C2H6N8O4 (P-1): theory against experiment

Volume: calculated: r²SCAN+rVV10 9.76 Å³/atom | lab: 10.32 Å³/atom (150 K, diffraction)